{"compound": "tetragonal O₃PbTi", "system": "-1% equibiaxial strain in (110)", "method": "mBJ", "theoretical bandgap [eV]": 2.36}
{"compound": "trigonal MgO₂Zn", "space_group": "P3m1, #156", "system": "+2% equibiaxial strain in (0001)", "experimental value": "MgO2Zn (alloy, P63mc): band gap 4.5 eV (film)", "method": "PBE0@PBE", "theoretical bandgap [eV]": 4.10}
{"compound": "wurtzite GaN", "system": "under uniaxial strain of +2% in the [0001] direction, other dimensions fixed", "experimental value": "unstrained GaN (2H, P63mc): band gap 3.39 eV (300 K)", "method": "HSE06@PBE", "theoretical bandgap [eV]": 2.96}
{"compound": "TlAlPAs", "space_group": "P3m1", "system": "on the lattice of InAlPAs", "method": "SCAN", "remark": "doubtful: so small a gap may close between the k-points", "theoretical bandgap [eV]": 0.08}